Simulation summary

When MnCuSrGe2 (space group F222, No. 22) (F222 configuration) is calculated with HSE06 hybrid DFT (remark: not the ground state; doubtful: it includes the strain energy of another functional's geometry), the heat of formation is -0.3 eV atom⁻¹.

When ordered Ba1.5Sr1.5Sn0.5Ge1.5Pb (space group C2, No. 5) is calculated with optB86b-vdW (remark: doubtful: it includes the strain energy of another functional's geometry), the heat of formation is -0.6 eV atom⁻¹.

When BeAg2GeSe4 (space group Ama2) is calculated with r2SCAN meta-GGA (remark: doubtful: it includes the strain energy of another functional's geometry), the heat of formation is -0.3 eV atom⁻¹.

When Al3B3Sb4As2 (space group P3m1, No. 156) is calculated with MS2, the heat of formation is 0.2 eV atom⁻¹.

We ran RPA@PBEsol on L12 FePd3 (space group Pm-3m) (remark: doubtful: it includes the strain energy of another functional's geometry) and found that its heat of formation is -0.2 eV atom⁻¹. In experiments on it, the formation enthalpy is -63.99 kJ/mol (high-temperature direct synthesis calorimetry).

When PtCr2WN (space group P4/mmm, No. 123) is calculated with HSE06 hybrid DFT, the heat of formation is -0.3 eV atom⁻¹.

When MgPb3S4 (space group Pmn21, No. 31) is calculated with PET-MAD-S 1.6 (machine-learned potential), the heat of formation is -0.9 eV atom⁻¹.

When IAtCl2 (space group P-1, No. 2) is calculated with r²SCAN+D4, the heat of formation is -0.4 eV atom⁻¹.

When Ag2In5 (space group C2/m) is calculated with r2SCAN meta-GGA, the heat of formation is 0.0 eV atom⁻¹.

When Rh2Al3 (space group P-3m1) is calculated with r2SCAN meta-GGA, the heat of formation is -0.9 eV atom⁻¹.

We ran DFT (PBEsol) on SnAuAg2 (space group P3m1, No. 156) and found that its heat of formation is 0.1 eV atom⁻¹.

When Al3NiRhPt (space group P4mm, No. 99) is calculated with DFT-LDA (remark: doubtful: it includes the strain energy of another functional's geometry), the heat of formation is -0.9 eV atom⁻¹.

When SrNbPO2 (space group P4/mmm) is calculated with RPA@r²SCAN, the heat of formation is -2.0 eV atom⁻¹.

We ran HSE06 hybrid DFT on ordered Hf0.5Ti0.5ZrNiSi3 (space group Cm, No. 8) (remark: doubtful: it includes the strain energy of another functional's geometry) and found that its heat of formation is -0.5 eV atom⁻¹.

We ran PET-MAD-S 1.6 (machine-learned potential) on Hf2Se3 (space group R-3) and found that its heat of formation is -1.5 eV atom⁻¹.

When BaSrRhSn (space group R3m) is calculated with PET-OMat-S (machine-learned potential), the heat of formation is -0.5 eV atom⁻¹.